{"compound": "BInNP", "space_group": "Cm", "method": "PET-MAD-S 1.6 (machine-learned potential)", "lowest optical phonon at the zone centre (negative if imaginary) [cm⁻¹]": 49.36}
{"compound": "wurtzite CdTe", "space_group": "P6₃mc", "method": "r2SCAN", "volume [Å³ per atom]": 35, "experiment": "CdTe (F-43m): volume 34.01 Å³/atom (diffraction)"}
{"compound": "In2Cu", "space_group": "Fm-3m", "system": "+1.6% uniaxial strain along [001]", "method": "PBEsol", "density of states within about 0.2 eV of the Fermi level [states/eV per atom]": 0.342, "mean Fermi velocity [10⁵ m/s]": 12.64, "energy relative to the unstrained cell [meV/atom]": 1.819, "uniaxial stress, positive in tension [GPa]": 1.554}
{"compound": "AlMo₃", "space_group": "Immm", "system": "[010]–[001] shear strain: +3%", "method": "LDA", "density of states within about 0.2 eV of the Fermi level [states/eV per atom]": 0.723, "mean Fermi velocity [10⁵ m/s]": 3.906, "energy relative to the unstrained cell [meV/atom]": 3.285, "shear stress [GPa]": 2.346}
{"compound": "WMoSSe3", "space_group": "Pmn21", "method": "PET-MAD-S 1.6+D3(BJ) (machine-learned potential)", "shear modulus (Hill average) [GPa]": 33.08, "Young's modulus (Hill average) [GPa]": 78.88, "Poisson's ratio (Hill average)": 0.192}
{"compound": "Br₃Cr", "system": "isolated sheet", "method": "PBE", "ionization potential [eV]": 6.3}
{"compound": "Co₂Si₆Zr", "space_group": "P3̄m1", "system": "biaxially strained by +2% in the (112̄0) plane, cell otherwise fixed", "method": "TPSS", "density of states within about 0.2 eV of the Fermi level [states/eV per atom]": 0.307}
{"compound": "body-centered tetragonal OZn", "system": "uniaxial strain ε = +1% along [001]", "method": "SevenNet-l3i5 (machine-learned potential)", "lowest optical phonon at the zone centre (negative if imaginary) [cm⁻¹]": 48.99}
{"compound": "2H-GeSi", "system": "uniaxial strain ε = +1% along [11̄00]", "method": "Tersoff (force field)", "volume [Å³ per atom]": 21}
{"compound": "GeO₈Si₃", "space_group": "C2", "system": "uniaxial strain ε = +1.2% along [010]", "method": "AM05", "calculated smallest direct gap [eV]": 4.521}
{"compound": "zinc-blende AsIn", "system": "-2% (001) biaxial strain", "method": "PBE", "calculated band gap [eV]": 0.0, "experiment": "unstrained AsIn (sphalerite, F-43m): band gap 0.36 eV (at Γ)"}
{"compound": "GaIn₃N₄", "space_group": "P3m1", "method": "r2SCAN+rVV10", "calculated smallest direct gap [eV]": 0.264}
{"compound": "Hg₄Pt", "space_group": "Im3̄m", "method": "PBEsol", "volume [Å³ per atom]": 24, "experiment": "volume 23.83 Å³/atom (diffraction)"}
{"compound": "CoIr2", "space_group": "P-3m1", "method": "PBEsol", "density [g/cm³]": 18.85, "mean distance to the nearest neighbour [Å]": 2.560, "lattice constant a [Å]": 2.663, "lattice constant c [Å]": 6.357, "mean distance from the Ir site to its 12 nearest neighbours [Å]": 2.656}
{"compound": "AlB2P3", "space_group": "Cmcm", "system": "at 6 GPa", "method": "rev-vdW-DF2", "calculated band gap [eV]": 0.0}
{"compound": "BiO₃Sc", "space_group": "R3c", "system": "-0.5% (0001) biaxial strain", "method": "PBE", "energy relative to the unstrained cell [meV/atom]": 0.599, "mean in-plane stress, positive in tension [GPa]": -1.395}